Computed values

Q: What does PBE give for WMoN$_2$ [P3m1] ((10$\bar{1}$0) in-plane biaxial strain of -1.5%)?
A: The volume is 11.7 Å³ per atom.

Q: What does vdW-DF-cx give for cubic BaSnO3 [Pm-3m]?
A: The volume is 14.5 Å³ per atom.
As measured, it has a volume of 13.87 Å³/atom (diffraction).

Task: estimate the PBE+D3(BJ) result for Bi$_2$TeSe [P3m1].
Answer: volume 31.3 Å³ per atom

Task: estimate the PBE result for IrRh$_2$Sn [I4/mmm].
Answer: volume 15.7 Å³ per atom

Task: estimate the CHGNet 0.3.0 (machine-learned potential) result for rock-salt CrN (remark: not the ground state).
Answer: volume 9.0 Å³ per atom
Experimentally, CrN (Fm-3m) has a volume of 8.92 Å³/atom (diffraction).

Task: estimate the PBE result for CaSc2NbO6 [R32] (at 3 GPa).
Answer: volume 12.4 Å³ per atom

Q: What does MACE-MPA-0 (machine-learned potential) give for In$_3$Ga$_3$N$_4$Sb$_2$ [Cm] ((100) in-plane biaxial strain of +3%)?
A: The volume is 19.3 Å³ per atom.

Q: What does PBE give for NiC$_3$N$_4$ [I$\bar{4}$2m] (at 4 gigapascals)?
A: The volume is 6.4 Å³ per atom.

Q: What does PBEsol give for Nb$_2$CN [R$\bar{3}$m]?
A: The volume is 10.8 Å³ per atom.

Task: estimate the LDA result for CrVS$_4$ [P$\bar{6}$m2] ((0001) in-plane biaxial strain of -1.5%).
Answer: volume 15.0 Å³ per atom

Task: estimate the PBEsol result for Sc$_2$InAl$_3$N$_6$ [Cm] ((001) in-plane biaxial strain of -1.5%).
Answer: volume 9.9 Å³ per atom

Q: What does optB88-vdW give for wurtzite BAs [P6$_3$mc]?
A: The volume is 14.3 Å³ per atom.
When BAs (F-43m) is measured, the volume is 13.63 Å³/atom (diffraction).

Q: What does Stillinger-Weber (force field) give for Cd6Se5Te [R3]?
A: The volume is 28.7 Å³ per atom.

Q: What does MACE-MPA-0 (machine-learned potential) give for CaCdSn [P$\bar{6}$2m]?
A: The volume is 26.6 Å³ per atom.

Task: estimate the r2SCAN result for NaCl-type CdTe (under uniaxial strain of -0.75% in the [110] direction).
Answer: volume 28.1 Å³ per atom
As measured, unstrained CdTe (F-43m) has a volume of 34.01 Å³/atom (diffraction).

Q: What does PBEsol give for SnGe$_3$O$_8$ [Immm]?
A: The volume is 10.1 Å³ per atom.

Q: What does LDA give for In4N3As [Pmm2] (at 10 GPa)?
A: The volume is 16.5 Å³ per atom.

Q: What does CHGNet 0.3.0 (machine-learned potential) give for In2Ge2O7 [Fd-3m] (+3.6% biaxial strain in the (001) plane)?
A: The volume is 11.5 Å³ per atom.
Experiment gives unstrained In2Ge2O7 (C2/m) a volume of 12.73 Å³/atom (300 K, diffraction).

Q: What does r2SCAN+D3(BJ) give for Ta$_2$WMoS$_8$ [Cm]?
A: The volume is 18.7 Å³ per atom.

Q: What does PBE+D3(BJ) give for Li$_2$SrSnS$_4$ [I$\bar{4}$2m] (under uniaxial strain of -1.2% in the [100] direction)?
A: The volume is 21.8 Å³ per atom.
As measured, unstrained Li2SrSnS4 (I-42m) has a volume of 21.94 Å³/atom (296 K, diffraction).

Task: estimate the rigid-ion Morse (force field) result for Nd$_2$NiO$_4$ [Fmmm].
Answer: volume 13.5 Å³ per atom
When Nd2NiO4 (Cmce) is measured, the volume is 13.05 Å³/atom (diffraction).

Q: What does rev-vdW-DF2 give for GaN [P63/mmc] (at 2 GPa)?
A: The volume is 14.7 Å³ per atom.
Measurements on GaN (P63mc) at ambient pressure find a volume of 11.52 Å³/atom (diffraction).

Q: What does rev-vdW-DF2 give for WOSe [P$\bar{6}$m2] (under uniaxial strain of -4.5% in the [0001] direction)?
A: The volume is 15.1 Å³ per atom.

Task: estimate the PBE result for HfZrGe2O8 [Pmmm].
Answer: volume 11.5 Å³ per atom